formula & space group & system & theory & result & experiment \\
\hline
NaBiO3 & C2/m & - & SevenNet-0 (machine-learned potential) & elastic Debye temperature θD 268.6 K & - \\
alpha-Fe2O3 & - & (0001) in-plane biaxial strain of +3% & rigid-ion Morse (force field) & mean atomic volume 9.8 Å^3/atom & unstrained Fe2O3 (R-3c): volume 10.04 Å³/atom (diffraction) \\
VW4Si10 & I4/mmm & +1% biaxial strain in the (100) plane & GGA-PBE & unit-cell parameter c 39.69 angstrom; mass density 8.626 g/cm3; average nearest-neighbour interatomic distance 2.602 angstrom; shortest Si nearest-neighbour distance 2.511 angstrom; maximum first-shell Si–neighbour separation r_max 2.702 angstrom; εzz (z normal to the (100) plane) -0.650 % & - \\
WN & P63mc & - & r2SCAN+rVV10 & DOS within ~0.2 eV of EF 0.660 states/eV per atom; ⟨vF⟩ 3.715 10⁵ m/s & - \\